First-principles data

Rh2Cu3 in R-3m was studied in PET-OMat-S (machine-learned potential), where its shear modulus (Hill average) equals 80.06 GPa, its Young's modulus (Hill average) equals 208.6 GPa, its elastic constant C11 equals 320.4 GPa, its elastic constant C12 equals 123.3 GPa, its elastic constant C13 equals 102.9 GPa and its elastic constant C33 equals 291.6 GPa. B20 CrSi was studied in PET-OMAD-S (machine-learned potential), where its volume equals 11.7 Å³ per atom. Experimentally, CrSi (P213) has a volume of 12.33 Å³/atom (diffraction). Within DFT (PBEsol), TiMnCoSn in F-43m is found to have a bulk modulus of 198 GPa. Within r2SCAN-L, ordered Hf0.5Zr0.5SiC2 in P3m1 (remark: doubtful) is found to have a mean electron mass of 0.70 electron masses. Within r2SCAN meta-GGA, Ta3Ag in Pm-3n is found to have a bulk modulus of 195 GPa. NaAuH2S2 in Pm was studied in DFT (PBEsol), where its mean electron mass equals 0.23 electron masses. tetragonal YSi2 was studied in WC, where its volume equals 18.8 Å³ per atom. Experimentally, YSi2 (P6/mmm) has a volume of 17.71 Å³/atom (diffraction). Within r2SCAN meta-GGA, ordered TiIn0.8Ga0.2 in P4/mmm is found to have a lattice constant a of 2.945 Å, a lattice constant c of 21.05 Å, a density of 6.987 g/cm³, a mean distance to the nearest neighbour of 2.893 Å, a shortest distance from Ti to its first shell of neighbours of 2.772 Å and a longest distance from Ti to its first shell of neighbours of 3.036 Å. Within r2SCAN meta-GGA, La2Ir3GeSi4 in P-4m2 (at 1.5 gigapascals) is found to have a lattice constant a of 4.310 Å, a lattice constant c of 9.648 Å, a density of 9.631 g/cm³, a mean distance to the nearest neighbour of 2.584 Å and a mean distance from the Ge site to its 4 nearest neighbours of 2.516 Å. Al3Sb2As in Cmcm (-2.4% uniaxial deformation along [001]) was studied in HSE06 hybrid DFT, where its density of states within about 0.4 eV of the Fermi level equals 0.211 states/eV per atom. CuAgC4N6 in Amm2 ((001)-plane biaxial strain: -1%) was studied in PET-OMat-S (machine-learned potential) (remark: doubtful: it relaxed to a cell whose proportions differ from the given one's by over 8%), where its volume equals 17.8 Å³ per atom. Within r2SCAN meta-GGA, RuIr3 in Pm-3m (using the FeIr3 cell parameters) is found to have a Poisson's ratio (Hill average) of 0.233, a longitudinal speed of sound in a polycrystal of 6.053 km/s, a transverse speed of sound in a polycrystal of 3.572 km/s and an elastic Debye temperature of 490.1 K. Cs2ZrClBr5 in I4mm was studied in DFT (PBEsol) (remark: doubtful), where its hole mass (harmonic mean over directions) equals 1.193 m_e. Mn2CoIn in F-43m ((001)-plane biaxial strain: +2.4%) was studied in rSCAN (remark: doubtful), where its net moment equals 0.45 μB per atom. Measurements on unstrained Mn2CoIn (F-43m) find a saturation moment per atom of 0.475 μB (polycrystal, 5 K, SQUID). Ag2SiTe3 in Cm was studied in HSE06 hybrid DFT, where its density of states within about 0.4 eV of the Fermi level equals 0.242 states/eV per atom. InLiO in Pmmm (at 2.5 gigapascals) was studied in r2SCAN meta-GGA, where its density of states within about 0.4 eV of the Fermi level equals 0.138 states/eV per atom. IrGe in F-43m was studied in HSE06 hybrid DFT, where its volume equals 20.5 Å³ per atom. Experiment gives IrGe (Pnma) a volume of 15.37 Å³/atom (diffraction). Within HSE06+D3, SiF4 in C2/c is found to have a density of 2.285 g/cm³, a mean distance to the nearest neighbour of 1.564 Å, a β of the conventional cell of 117.0 ° and a mean distance from the Si site to its 4 nearest neighbours of 1.564 Å. When SiF4 (I-43m) is measured, the density is 2.18 g/cm³. Within HSE06 hybrid DFT, ordered Cd0.75Hg0.25S in Amm2 ((010)-plane biaxial strain: +0.75%) is found to have a calculated smallest direct gap of 1.734 eV, a median energy of the optical transitions of 6.602 eV, an energy relative to the unstrained cell of 0.661 meV/atom and a mean in-plane stress, positive in tension of 0.613 GPa. Within DFT (PBEsol), Nb4CrOsB4 in P4/m is found to have a density of states within about 0.2 eV of the Fermi level of 0.491 states/eV per atom. Within DFT (PBEsol), Ba2PbBr3I3 in P-6 is found to have an energy relative to the P-62m order of -1.686 meV/atom. Within r2SCAN meta-GGA, HgPbF6 in R-3 is found to have a density of 6.825 g/cm³, a mean distance to the nearest neighbour of 2.114 Å, a lattice constant a of 5.260 Å, a lattice constant c of 15.90 Å and a mean distance from the Pb site to its 6 nearest neighbours of 2.087 Å. TaNb5C6 in R3 (using the TaNb5N6 cell parameters) was studied in r2SCAN meta-GGA, where its calculated band gap equals 0.00 eV. Nb2SnReSe8 in Cm (under uniaxial strain of +2.25% in the [010] direction, other dimensions fixed) was studied in rev-vdW-DF2 (remark: doubtful: the average over energy may be far from the value at the Fermi level itself, and can even change the other way), where its density of states within about 0.4 eV of the Fermi level equals 0.448 states/eV per atom.